Formula; Space group; System; Method; Remark; Mean atomic volume [Å³ per atom]; experiment
CrRu2Ga; Fm-3m, cubic; -; SCAN; -; 13.0; -
BiGaO3; R-3, rhombohedral; -; rVV10; doubtful: it relaxed to a cell whose proportions differ from the given one's by over 8%; 14.6; -
Mn3Ru; Pm-3m; -; PBEsol; doubtful; 11.2; -
lithium iron dioxide (LiFeO2); C2/m, monoclinic; -; r2SCAN; -; 9.1; -
ordered Ga0.5In0.5As; R-3m, rhombohedral; -; PBEsol; -; 20.6; -
Al2Se5; I4/m, tetragonal; +0.5% isotropic strain within the (001) plane; PET-MAD-S 1.6 (machine-learned potential); -; 25.5; -
Si2SnGe; Cc; -; r2SCAN; -; 24.0; -
In3Al2GaSb6; P31m; -; LDA; -; 30.9; -
FrCs4HBr4; I4/m, tetragonal; uniaxial strain ε = -1.5% along [100]; PET-MAD-S 1.6 (machine-learned potential); -; 46.5; -
Sn2TiS2Se4; P3m1, trigonal; -; HSE06+D3(BJ); -; 22.4; -
Cs2Sb2STe2Se; P1, triclinic; -; PBEsol; -; 40.6; -
MgAgAs; P4/nmm; -; r2SCAN+rVV10; -; 18.7; MgAgAs (F-43m): volume = 20.25 Å³/atom (diffraction)
Rh2ZnSi2; P4/mbm, tetragonal; -; SevenNet-0 (machine-learned potential); -; 14.1; -
disilver carbonate (Ag2CO3); P2_1/m, monoclinic; -; r2SCAN; -; 12.5; volume = 12.57 Å³/atom (diffraction)
HfPtPd2; I4/mmm, tetragonal; -; HISS; -; 15.9; -
discandium trisulfide (Sc2S3); C2/m, monoclinic; -; MACE-MPA-0+D3(BJ) (machine-learned potential); -; 20.5; -